PBE+D3(BJ) predicts that tetragonal silicon disulfide [I-42d, No. 122] (ε_biax = -4.5% in the (001) plane) has a V/N of 20.1 Å³/atom. When unstrained SiS2 (I-42d) is measured, the volume is 21.34 Å³/atom (diffraction).

r2SCAN gives AuInPdSb [P3m1, No. 156] a V/N of 21.4 Å³/atom.

rigid-ion Morse (force field) predicts that monoclinic ZrO2 [P21/c] (at 12 GPa) has a V/N of 11.1 Å³/atom. When ZrO2 (P21/c) at ambient pressure is measured, the volume is 11.88 Å³/atom (diffraction).

PBEsol gives C3Ti2Zr [I4/mmm, No. 139] a V/N of 10.9 Å³/atom.

SevenNet-l3i5 (machine-learned potential) predicts that GeVW [I4mm, No. 107] has a V/N of 14.6 Å³/atom.

PBEsol predicts that potassium tetrafluoroargentate(III) (KAgF4) [I4/mcm, No. 140] has a V/N of 16.6 Å³/atom. In experiments on it, the volume is 16.46 Å³/atom (diffraction).

PBEsol predicts that HfN3SnTi [I4mm, No. 107] has a V/N of 11.6 Å³/atom.

PBEsol gives AlAsBN [R3m, No. 160] (ε_biax = +1.6% in the (10-10) plane) a V/N of 12.7 Å³/atom.

LAK gives NiAs-type PtSn [P6_3/mmc, No. 194] (6 GPa) a V/N of 20.2 Å³/atom. Experimentally, PtSn (P63/mmc) at ambient pressure has a volume of 19.78 Å³/atom (diffraction).

PBEsol gives AlBP2 [P-4m2, No. 115] a V/N of 15.7 Å³/atom.

r2SCAN gives delta′-niobium nitride (8 GPa) a V/N of 10.4 Å³/atom. When NbN (P63/mmc) at ambient pressure is measured, the volume is 10.55 Å³/atom (diffraction).

PET-OMAD-S (machine-learned potential) predicts that chalcopyrite copper gallium diselenide [I-42d, No. 122] has a V/N of 21.5 Å³/atom. Experiment gives it a volume of 21.76 Å³/atom (293 K, diffraction).